- MAX-phase V2CGe(11-20), film thickness 7.4 Å: HSEsol computed energy band gap 0.0 eV [observed: bulk V2CGe (MAX phase, P63/mmc): band gap 0 eV (a metal, no gap)]
- Rb2Cu2ZrS4 [C2/m]: MVS (remark: doubtful: the gap is so narrow that the bands may be inverted) electron band mass 0.56 m_0
- palladium(111), film thickness 4.5 Å: optB88-vdW work function 5.4 eV [observed: work function 5.55 eV ((111) face)]
- InGa4PSb4 [R3m], (11-20) surface, 6.4 Å film: r2SCAN+SOC EA 4.6 eV
- Cd3S2Se [Immm], neutral Se on the S site (Se(S)), 30-atom host supercell: HISS computed largest gap near EF 1.051 eV, computed HOMO-LUMO energy gap ΔEHL 1.051 eV
- MgMnF4(001) [C2/c], film thickness 7.3 Å: r2SCAN magnetic moment per atom 0.8 Bohr magnetons per atom
- CaN6 [Fddd], substitutional Se on the N site (Se(N)) (2-fold site), 1/36 substitution: HSE06 ΔE_sub 3.8 eV
- MoAlSb [I4mm]: PBEsol lowest optical-branch frequency at the BZ center (negative for an imaginary mode) 184.9 cm^-1